Calculated properties

When KNaB$_{2}$O$_{4}$ in No. 146 is calculated with DFT-PBEsol, the E$_{form}$ is -2.3 eV atom⁻¹.

When MoCdZn8 in P-3m1 is calculated with DFT-r2SCAN, the E$_{form}$ is 0.0 eV atom⁻¹.

When L11 AgSbTe$_{2}$ is calculated with r²SCAN+rVV10, the E$_{form}$ is -0.1 eV atom⁻¹. Experimentally, AgSbTe2 (Fm-3m) has a formation enthalpy of -44.5 kJ/mol (298 K, EMF).

When Sr$_{3}$Hg$_{6}$Cd$_{5}$Te$_{2}$ in No. 166 is calculated with r²SCAN+rVV10, the E$_{form}$ is -0.6 eV atom⁻¹.

When KBr in P63/mmc (no spin) is calculated with DFT-r2SCAN, the E$_{form}$ is -1.9 eV atom⁻¹. When KBr (B1, Fm-3m) is measured, the formation enthalpy is -393.8 kJ/mol (298.15 K).

When LuRhO3 in Pnma is calculated with DFT-HSE06, the E$_{form}$ is -2.3 eV atom⁻¹. In the lab, it shows a formation enthalpy of -1180 kJ/mol, or -2.45 eV per atom (at 298 K, by a solid-electrolyte electrochemical cell).

When RbTlTe$_{3}$ in No. 15 is calculated with r²SCAN+rVV10, the E$_{form}$ is -0.5 eV atom⁻¹.

We ran DFT-r2SCAN on RbAlSi in P4/nmm and found that its E$_{form}$ is -0.1 eV atom⁻¹.

We ran DFT-r2SCAN on Li2MgAl in F-43m and found that its E$_{form}$ is -0.1 eV atom⁻¹.

When CdPb$_{3}$ in No. 221 is calculated with DFT-PBEsol, the E$_{form}$ is 0.0 eV atom⁻¹.

When LiAlC in F-43m is calculated with DFT-r2SCAN, the E$_{form}$ is -0.2 eV atom⁻¹.

We ran r²SCAN+rVV10 on CaLaSb in No. 139 and found that its E$_{form}$ is -1.1 eV atom⁻¹.

We ran DFT-r2SCAN on YP$_{2}$O$_{6}$F in No. 74 and found that its E$_{form}$ is -3.0 eV atom⁻¹.

When scheelite-type AgTcO$_{4}$ is calculated with r²SCAN+rVV10, the E$_{form}$ is -1.2 eV atom⁻¹.

We ran r²SCAN+rVV10 on Na2BaMgBi2 in Pmc21 and found that its E$_{form}$ is -0.7 eV atom⁻¹.

When NaGaTeS in No. 9 is calculated with r²SCAN+rVV10, the E$_{form}$ is -0.9 eV atom⁻¹.